DFT results

1. ScAu2 intermetallic (I4/mmm): DFT-HSE06 ΔHf -0.85 eV atom⁻¹ [measured: formation enthalpy -250.2 kJ/mol (high-temperature direct synthesis calorimetry)]
2. lithium nitrate (R-3c): BLYP ΔHf -0.91 eV atom⁻¹ [measured: formation enthalpy -483.1 kJ/mol, or -1.001 eV/atom (298 K)]
3. calciotantite (CaTa4O11): optB86b-vdW ΔHf -3.12 eV atom⁻¹
4. phosphoric acid (P21/c): DFT-HSE06 ΔHf -1.60 eV atom⁻¹ [measured: formation enthalpy -1284.4 kJ/mol, or -1.664 eV/atom (298 K)]
5. CuFeSe2 (P-42m): HSEsol ΔHf -0.44 eV atom⁻¹
6. B2 HfCo (Pm-3m): BEEF-vdW, with its ensemble's spread ΔHf -0.36 eV atom⁻¹ [measured: formation enthalpy -85.7 kJ/mol (by direct synthesis calorimetry)]
7. rhombohedral B4C (R-3m): MS2 ΔHf -0.04 eV atom⁻¹ [measured: formation enthalpy -71.1 kJ/mol, or -0.147 eV/atom (298.15 K)]
8. vacancy-ordered double perovskite Cs2SnBr6 (Fm-3m): BEEF-vdW ΔHf -1.32 eV atom⁻¹
9. cubic strontium chloride: LAK ΔHf -2.94 eV atom⁻¹ [measured: formation enthalpy -829 kJ/mol (298 K)]
10. Na2CdGe2S6 (Cc): revTPSS ΔHf -0.72 eV atom⁻¹
11. chalcopyrite silver aluminum selenide: DFT-PBE ΔHf -0.62 eV atom⁻¹
12. TaCl3 (C2/m): revPBE+D3 ΔHf -1.26 eV atom⁻¹ [measured: TaCl3 (phase not stated): formation enthalpy -130.5 kcal/mol (298 K)]
13. rubidium carbonate (P21/c): DFT-PBE ΔHf -1.74 eV atom⁻¹ [measured: formation enthalpy -269.6 kcal/mol (298 K)]
14. Pb3Bi(PO4)3 (Cc): DFT-HSE06 ΔHf -1.96 eV atom⁻¹
15. gallium tribromide (P21/c): DFT-HSE06 ΔHf -0.95 eV atom⁻¹ [measured: GaBr3 (phase not stated): formation enthalpy -386.6 kJ/mol, or -1.002 eV/atom (298 K)]
16. Ag2In2GeSe6 (Cc): SCAN ΔHf -0.41 eV atom⁻¹
17. rhombohedral Bi2Se3 (R-3m): PET-OMat (a learned potential that was trained on PBE), at its own relaxed structure and not DFT's ΔHf -0.38 eV atom⁻¹ [measured: formation enthalpy -33.9 kcal/mol (298 K, vapour pressure)]
18. barium iron selenide BaFe2Se3 (Pnma): LAK ΔHf -1.06 eV atom⁻¹
19. CsBa2SnS4Cl (P21/c): r2SCAN+D4 ΔHf -1.85 eV atom⁻¹
20. RuO2 (P42/mnm): revTPSS ΔHf -0.98 eV atom⁻¹ [measured: formation enthalpy -72.8 kcal/mol (298 K)]
21. KAg2SbS3 (P-1): DFT (LDA) ΔHf -0.46 eV atom⁻¹
22. cadmium germanium phosphide chalcopyrite: DFT-HSE06 ΔHf -0.16 eV atom⁻¹ [measured: formation enthalpy -97.2 kJ/mol]
23. fluorite-type mercuric fluoride: RPBE ΔHf -1.21 eV atom⁻¹ [measured: formation enthalpy -400 kJ/mol (298 K)]
24. Dy4GaSbS9 (Aea2): HSEsol ΔHf -1.78 eV atom⁻¹
25. potassium hexaboride (Pm-3m): r2SCAN+D3 ΔHf -0.08 eV atom⁻¹
26. D022 VAl3 (I4/mmm): vdW-DF-cx ΔHf -0.28 eV atom⁻¹ [measured: formation enthalpy -111 kJ/mol (at 298 K, by calorimetry)]
27. PdSe (P42/mbc): vdW-DF2 ΔHf -0.30 eV atom⁻¹
28. TmPO4 (I41/amd): optB86b-vdW ΔHf -3.21 eV atom⁻¹ [measured: formation enthalpy -1965 kJ/mol (powder, 298.15 K, oxide-melt solution calorimetry)]
29. MAX-phase V2GeC: RPBE ΔHf -0.46 eV atom⁻¹
30. IrSn2 intermetallic (Fm-3m), on the r2SCAN structure: RPA (remark: from white Sn) ΔHf -0.36 eV atom⁻¹
31. GdRh (Pm-3m): vdW-DF3-opt2 ΔHf -0.79 eV atom⁻¹ [measured: formation enthalpy -144.8 kJ/mol (powder, direct synthesis calorimetry)]
32. GdB6 (Pm-3m): r2SCAN0 ΔHf -0.48 eV atom⁻¹